formula & symmetry & system & theory & remark & result & measured \\
\hline
Rb₂ZrBr₆ & I4/m & Cs_Rb, 1 in 8 & r2SCAN & - & calculated widest gap near the Fermi level 3.135 eV; calculated gap between filled and empty levels 3.135 eV & - \\
TiGe₃O₈ & P2/m & Oᵢ⁰, 48-atom cell & r2SCAN & - & largest shift of a host atom 0.556 Å & - \\
Nb2Mo & I4/mmm & (001) surface, 4.9 Å film & PBEsol & - & work function 3.7 eV & - \\
AuAg4Zn4 & I4/mmm & (110) surface, 12.4 Å film & r2SCAN & doubtful & work function 4.4 eV & - \\
CsLiCdO₂ & P1̄ & (010) slab, 22.5 Å film & HSEsol & doubtful: it includes the strain energy of another functional's geometry & surface energy 0.6 J/m2 & - \\
Sc₃Ni₃LiZn₂Al₃ & Imm2 & - & r²SCAN+rVV10 & - & volume 14 Å³/atom & - \\
MoSi2-type Ti2Pd & I4/mmm & - & LDA & - & density of states within about 0.4 eV of the Fermi level 0.809 states/eV per atom & - \\
WMoS₂Te₂ & - & As_S (next to 1 Mo and 2 W) in a sheet, 1 in 12 & HSE06 & - & calculated widest gap near the Fermi level 0.824 eV; net spin moment of the cell 1 μB; largest spin moment on one atom 0.132 μB & - \\
Bi3InO6 & R-3 & S substituting for O (4-fold site), 1 in 24 & r²SCAN+D3(BJ)-ATM & - & calculated widest gap near the Fermi level 2.455 eV; calculated gap between filled and empty levels 2.455 eV & - \\
Sr₈N₄O & F4̄3m & - & r2SCAN & - & formation energy -1.0 eV/atom & - \\
Co2FeAl & Fm-3m & Ga substituting for Co, 1 in 16 & PBEsol+DMFT & - & largest lasting moment of a d shell in the paramagnet 2.539 μB; largest instantaneous moment of a d shell 2.755 μB & - \\
Hf₂Zr₂C₃ & P1̄ & (001) slab, 16.8 Å film & HSE06 & - & calculated band gap 0.0 eV & - \\
GaAl6N7 & Imm2 & - & WC & - & calculated widest gap near the Fermi level 3.024 eV; calculated gap between filled and empty levels 3.024 eV & - \\
K2NaInBr4 & P2/m & Ca substituting for Na, 1 in 4 & mBEEF & - & net spin moment of the cell 0.996 μB; largest spin moment on one atom 0.053 μB & - \\
trititanium aluminide & I4/mmm & (100) slab, 3.9 Å film & PBEsol & - & density of states within about 0.2 eV of the Fermi level 1.429 states/eV per atom & - \\
FePd₅ & Cmmm & (010) slab, 17.2 Å film & PBEsol & - & work function 5.0 eV & - \\
Ba4Hf2ZrTiS12 & I4mm & - & SevenNet-l3i5 (machine-learned potential) & - & formation energy -1.8 eV/atom & - \\
SrZnSi & P6̄m2 & - & PET-OMat-S (machine-learned potential) & - & bulk modulus 49 GPa & - \\
zinc telluride & P6₄22 & (112̄0) slab, 9.2 Å film & HSE06 & - & mean distance to the nearest neighbour 2.625 Å; distance between the film's outermost nuclei 9.024 Å; shortest distance between two atoms 2.517 Å & - \\
InGa₆AlP₈ & P1 & Al_Ga⁰ (site 5 of 6), 32-atom cell & r2SCAN & - & mean outward shift of the defect site's first shell of neighbours 0.008 Å; largest shift of a host atom 0.016 Å & - \\
Cs₂HgClBr₃ & Immm & (100) slab, 5.4 Å film & BEEF-vdW & - & electron affinity 3.9 eV & - \\
Sc₄PdAg₃ & P4/mmm & - & PBEsol & - & bulk modulus 99 GPa & - \\
Eu₂PBr & R3̄m & - & r2SCAN & - & density of states within about 0.4 eV of the Fermi level 3.317 states/eV per atom; spin polarisation near the Fermi level 98.86 %; largest spin moment on one atom 6.542 μB & - \\
Sn2HgS3 & I4/mmm & (100) surface, 7.9 Å film & HSE03+SOC & doubtful: this k-mesh is coarse for a metal & ionization potential 5.2 eV & - \\
CsZnInCl₆ & P312 & (112̄0) slab, 9.7 Å film & HSEsol & - & calculated band gap 4.9 eV & - \\
YGa₃ & Pm3̄m & La_Y, 1 in 8 & r2SCAN & doubtful & density of states within about 0.4 eV of the Fermi level 0.341 states/eV per atom & - \\
Ga₂Al₃N₅ & Imm2 & - & optB86b-vdW & - & calculated widest gap near the Fermi level 3.116 eV; calculated gap between filled and empty levels 3.116 eV & Ga2Al3N5 (alloy, P63mc): band gap 5.0 eV (film, 10 K, band-edge photoluminescence peak) \\
Rh₂NiZn₄ & I4/mmm & Ga_Zn, 1 in 16 & HSE06 & - & density of states within about 0.4 eV of the Fermi level 0.152 states/eV per atom & - \\
Pt₂Ni & I4/mmm & (100) slab, 5.4 Å film & PBEsol & - & work function 5.3 eV & - \\
Heusler Co2MnGa & Fm-3m & Lu substituting for Mn, 1 in 8 & r²SCAN+rVV10 & - & substitution energy 0.8 eV & - \\
PtBr₂I₂ & C2/m & Te_Br, 1 in 10 & TASK & - & net spin moment of the cell 1.002 μB; largest spin moment on one atom 0.588 μB & - \\
AuGa & Pnma & (110) surface, 6.2 Å film & PBEsol & - & work function 4.5 eV & - \\